According to HSE06@PBE, ordered Sn0.5Si0.5O2 in Pc has a calculated VBM–CBM gap of 4.95 eV.
At the DFT-LDA level, a (111) film of Co (about 10 Å thick) (remark: doubtful: a missing or small moment may come from starting with too little spin, or none) shows a work function φ of 5.56 eV.
According to DFT-LDA, Ge3C in P3m1 has a mean atomic volume of 16.6 Å³/atom.
According to DFT (PBEsol), tetragonal SrZrO3 in I4/mcm has a mean atomic volume of 13.7 Å³/atom. When SrZrO3 (Pnma) is measured, the volume is 13.79 Å³/atom (diffraction).
At the RPBE level, the Mo6W(001) surface in C2/m (5.2 Å thick film) shows an average DOS within approximately ±0.2 eV of the Fermi level of 1.224 states/eV per atom.
At the DFT (PBEsol) level, neutral thallium on the rubidium site (Tl_Rb) in TlRbTe in Pnma (simulation box of 24 atoms) shows a mean outward NN displacement Δr around the defect of -0.061 Å and a greatest distance moved by any host atom of 0.139 Å.
According to DFT (PBE), Ru substituting for Ni (site 1 of 2) in CoNi3Si8 in Cmmm (1 in 6) has an average DOS within approximately ±0.4 eV of the Fermi level of 0.220 states/eV per atom.
According to SevenNet-0 (machine-learned potential), Nb2O5 (diniobium pentoxide) in Pbam (remark: doubtful: it relaxed to a cell whose proportions differ from the given one's by over 8%) has a mean atomic volume of 18.9 Å³/atom. Experimentally, Nb2O5 (C2/c) has a volume of 11.91 Å³/atom (diffraction).
According to vdW-DF2, an ultrathin sheet of beta-gallium monosulfide in P63/mmc (layer count 3) has an energy of cleavage of 0.25 J/m^2.
According to SevenNet-l3i5 (machine-learned potential), the antiferrodistortive strontium titanium trioxide(100) surface (8.3 Å thick film) has a surface energy per unit area of 0.98 J/m^2.
According to revPBE, the (100) surface of GaAl2As3 in I-4m2 (4.1 Å film) has a calculated smallest direct gap of 1.981 eV.
According to AM05, the VTiSi4(110) surface in F222 (4.0 Å thick film) (remark: doubtful: it includes the strain energy of another functional's geometry) has a surface energy per unit area of 2.21 J/m^2.